r2SCAN predicts that neutral v_O (site 2 of 3) in RuSc2LiO6 [P21/c] (40-site supercell) (remark: not the ground state) has a net spin magnetic moment per cell of 10 Bohr magnetons and a maximum site-projected spin moment of 1.737 Bohr magnetons.

BLYP predicts that neutral H_i in Zn5CdS6 [R3] (24-site supercell) has a net spin magnetic moment per cell of 0.997 Bohr magnetons and a maximum site-projected spin moment of 0.217 Bohr magnetons.

HSE06 gives L10 PtNi [P4/mmm] (remark: doubtful: the run may have ended in a false, metastable or unconverged electronic or spin state) a net spin magnetic moment per cell of 24.3 Bohr magnetons and a maximum site-projected spin moment of 1.288 Bohr magnetons. Measurements on Ni0.5Pt0.5 (alloy, Fm-3m) find an ordered moment of 0.28 μB (for Ni, magnetic diffuse neutron scattering).

PBEsol predicts that Fe_V (site 1 of 3) in Ga2V3TaC2 [P3m1] (8.33% Fe-doped) (remark: doubtful) has a net spin magnetic moment per cell of 1.329 Bohr magnetons.

SOGGA predicts that As substituting for Se in RbAg3Se2 [P-3m1] (1 in 12) (remark: doubtful: the moment doesn't fit the electron count, so bands are partly filled on this k-mesh) has a net spin magnetic moment per cell of 0.576 Bohr magnetons and a maximum site-projected spin moment of 0.112 Bohr magnetons.

vdW-DF-cx predicts that neutral Cu_i in RuY3O6 [R-3] (40-site supercell) has a net spin magnetic moment per cell of 3 Bohr magnetons and a maximum site-projected spin moment of 1.171 Bohr magnetons.

PBEsol gives Y_Ag in chalcopyrite silver aluminium telluride (substitution level 1/10) (remark: doubtful) a net spin magnetic moment per cell of 1.282 Bohr magnetons and a maximum site-projected spin moment of 0.320 Bohr magnetons.

PBEsol predicts that Au substituting for Mg in MgO [Fm-3m] (1 in 16) has a net spin magnetic moment per cell of 0.999 Bohr magnetons and a maximum site-projected spin moment of 0.491 Bohr magnetons.

PBEsol predicts that Ga_Hg in Zn2HgMgTe4 [I-4] (substitution level 1/4) (remark: doubtful) has a net spin magnetic moment per cell of 0.416 Bohr magnetons and a maximum site-projected spin moment of 0.089 Bohr magnetons.

r2SCAN predicts that substitutional Nb on the Pu site in PuSrO4 [R-3m] (1 of 4 replaced) has a net spin magnetic moment per cell of 5 Bohr magnetons and a maximum site-projected spin moment of 2.573 Bohr magnetons.

r2SCAN predicts that Li_Zn in ZnKSb [P-6m2] (substitution level 1/8) (remark: doubtful: the moment doesn't fit the electron count, so bands are partly filled on this k-mesh) has a net spin magnetic moment per cell of 0.515 Bohr magnetons and a maximum site-projected spin moment of 0.040 Bohr magnetons.

PBEsol predicts that C substituting for O (site 3 of 4) in YInO3 [P63cm] (1 in 18) has a net spin magnetic moment per cell of 2 Bohr magnetons and a maximum site-projected spin moment of 1.126 Bohr magnetons.

r2SCAN+rVV10 gives neutral Ba_i in BaHAt [P4/nmm] (24-site supercell) a net spin magnetic moment per cell of 1.995 Bohr magnetons and a maximum site-projected spin moment of 0.140 Bohr magnetons.

PBEsol gives Ba_Lu in scheelite lutetium orthophosphate (substitution level 1/4) a net spin magnetic moment per cell of 1 Bohr magnetons and a maximum site-projected spin moment of 0.167 Bohr magnetons.

r2SCAN predicts that Ge substituting for In (site 4 of 4) in CdIn4P4S [R3m] (1 in 16) (remark: doubtful: the moment doesn't fit the electron count, so bands are partly filled on this k-mesh) has a net spin magnetic moment per cell of 0.691 Bohr magnetons and a maximum site-projected spin moment of 0.098 Bohr magnetons.

r2SCAN+D3(BJ)-ATM gives neutral v_Na (site 2 of 2) in TlAgNa2F6 [R3] (30-site supercell) a net spin magnetic moment per cell of 1 Bohr magnetons and a maximum site-projected spin moment of 0.461 Bohr magnetons.

MS-PBEl predicts that neutral v_La in ZnNiLa2O6 [C2/m] (40-site supercell) (remark: doubtful) has a net spin magnetic moment per cell of 3.001 Bohr magnetons.

PBEsol gives Cd_Mo in scheelite-type strontium molybdate(VI) (substitution level 1/4) (remark: doubtful: it relaxed to a cell whose proportions differ from the given one's by over 8%) a net spin magnetic moment per cell of 3.999 Bohr magnetons and a maximum site-projected spin moment of 0.615 Bohr magnetons.

PBEsol predicts that neutral v_P (site 5 of 5) in Ba2P7I [P21/m] (40-site supercell) has a net spin magnetic moment per cell of 1 Bohr magnetons and a maximum site-projected spin moment of 0.279 Bohr magnetons.

optB88-vdW+U gives Se_O (2-fold site) in VMgO3 [Cmcm] (substitution level 1/18) a net spin magnetic moment per cell of 6 Bohr magnetons and a maximum site-projected spin moment of 1.107 Bohr magnetons.

r2SCAN predicts that Cr_Mn in manganese monosulfide (MnS) [I-4m2] (substitution level 1/16) has a net spin magnetic moment per cell of 1 Bohr magnetons and a maximum site-projected spin moment of 4.263 Bohr magnetons.

rVV10 gives Pb_Tl in TlKI2 [R-3m] (substitution level 1/7) (remark: doubtful: the moment doesn't fit the electron count, so bands are partly filled on this k-mesh) a net spin magnetic moment per cell of 0.753 Bohr magnetons and a maximum site-projected spin moment of 0.313 Bohr magnetons.

r2SCAN gives neutral v_Bi (site 3 of 3) in bismuth trisulfide (Bi2S3) [P-1] (30-site supercell) (remark: doubtful) a net spin magnetic moment per cell of 0.334 Bohr magnetons and a maximum site-projected spin moment of 0.052 Bohr magnetons.

TASK predicts that Mo substituting for Se (site 1 of 2) in epsilon-InSe [P-6m2] (1 in 16) has a net spin magnetic moment per cell of 4 Bohr magnetons and a maximum site-projected spin moment of 3.433 Bohr magnetons.

BEEF-vdW gives Ag_Hg in ordered Hg0.5Zn0.5O [I-42d] (substitution level 1/8) a net spin magnetic moment per cell of 1 Bohr magnetons and a maximum site-projected spin moment of 0.245 Bohr magnetons.

rVV10 predicts that neutral v_Li in tetragonal antiperovskite Li2HOCl (40-site supercell) has a net spin magnetic moment per cell of 1 Bohr magnetons.

r2SCAN predicts that neutral Li_i in PdNa2O3 [C2/m] (36-site supercell) has a net spin magnetic moment per cell of 1 Bohr magnetons and a maximum site-projected spin moment of 0.568 Bohr magnetons.

N12 predicts that Re_Mg in Mg2PN3 [Cmc21] (substitution level 1/16) has a net spin magnetic moment per cell of 3 Bohr magnetons.

r2SCAN+D3(BJ)-ATM gives neutral v_Sc (site 1 of 2) in ordered Sc0.5Al0.5N [P2/m] (24-site supercell) (remark: doubtful: the moment doesn't fit the electron count, so bands are partly filled on this k-mesh) a net spin magnetic moment per cell of 2.633 Bohr magnetons and a maximum site-projected spin moment of 0.407 Bohr magnetons.

r2SCAN+D3(BJ) predicts that Ca_Ga in wurtzite gallium(III) arsenide [P63mc] (substitution level 1/18) (remark: doubtful) has a net spin magnetic moment per cell of 0.249 Bohr magnetons and a maximum site-projected spin moment of 0.022 Bohr magnetons.

r2SCAN+D3(BJ) predicts that neutral Ti_Pd in BiGaPd2Ti2 [I-42d] (24-site supercell) (remark: doubtful: the moment doesn't fit the electron count, so bands are partly filled on this k-mesh) has a net spin magnetic moment per cell of 4.332 Bohr magnetons and a maximum site-projected spin moment of 1.235 Bohr magnetons.

HLE16 gives La_Mo in 2H-molybdenum(IV) sulfide (substitution level 1/8) (remark: doubtful) a net spin magnetic moment per cell of 2.997 Bohr magnetons.